Simulation summary

According to GW (G₀W₀@PBE), ordered In0.5Ga0.5N [P3m1, No. 156] has a calculated band gap of 0.8 eV. Experimentally, In0.5Ga0.5N (alloy, wurtzite, P63mc) has a band gap of 1.75 eV (film, 295 K, optical absorption). At the PBEsol level, a (11-20) slab of Co2NiSi6 [P-3m1, No. 164] (3.8 Å film) shows a D(E) averaged from about 0.2 eV below to about 0.2 eV above E_F of 0.503 states/eV per atom. At the PET-OMat-S+D3(BJ) (machine-learned potential) level, a (11-20) slab of ZnLa2P2Te [P-6m2, No. 187] (4.6 Å film) shows a surface energy per unit area of 0.7 J/m^2. At the vdW-DF-C09 level, an isolated sheet of SbVN2Cl2 [R3m, No. 160] (2 layers) shows a total magnetic moment per atom of 0.0 μ_B/atom.